Q: What does rev-vdW-DF2 give for MoSe$_4$Zr in P$\bar{6}$m2 (-2% equibiaxial strain in (0001))?
A: The average volume per atom is 22.0 Å^3/atom.

Q: What does PBEsol give for ordered Ga$_{1.5}$Al$_{0.5}$NAs in Cmm2 (-1% equibiaxial strain in (001))?
A: The average volume per atom is 16.1 Å^3/atom.

Q: What does MACE-MPA-0 (machine-learned potential) give for Ca$_2$FeO$_6$Sb in P2$_1$/m (+3% equibiaxial strain in (100)) (remark: not the ground state)?
A: The average volume per atom is 12.6 Å^3/atom.

Task: estimate the PBE result for LaAlSi in I41md.
Answer: average volume per atom 23.0 Å^3/atom

Task: estimate the PET-OMAD-S (machine-learned potential) result for CO$_3$Sr in Pnma.
Answer: average volume per atom 14.1 Å^3/atom
Experiment gives it a volume of 12.84 Å³/atom (diffraction).

Task: estimate the LDA result for MgSnCd2S4 in C2/m (at 12 GPa).
Answer: average volume per atom 17.7 Å^3/atom

Task: estimate the PET-OMat-S (machine-learned potential) result for Co2PtPd5 in P4/mmm.
Answer: average volume per atom 14.4 Å^3/atom

Q: What does r2SCAN+SOC give for Ba2ZrTiO6 in P4/mmm (at 4 GPa)?
A: The average volume per atom is 13.5 Å^3/atom.

Task: estimate the r2SCAN result for As$_2$NaSn$_2$ in R$\bar{3}$m (+0.75% equibiaxial strain in (0001)).
Answer: average volume per atom 26.2 Å^3/atom
Experimentally, unstrained As2NaSn2 (R-3m) has a volume of 25.55 Å³/atom (diffraction).

Q: What does PBEsol give for Li$_2$NbS$_6$Sb in R$\bar{3}$?
A: The average volume per atom is 19.3 Å^3/atom.

Task: estimate the r2SCAN result for Co$_2$Zr in Fd$\bar{3}$m (+1% equibiaxial strain in (001)).
Answer: average volume per atom 13.5 Å^3/atom
Experimentally, unstrained Co2Zr (Fd-3m) has a volume of 13.89 Å³/atom (diffraction).

Q: What does PBE+rVV10L give for WTaSe2Te2 in P3m1?
A: The average volume per atom is 23.9 Å^3/atom.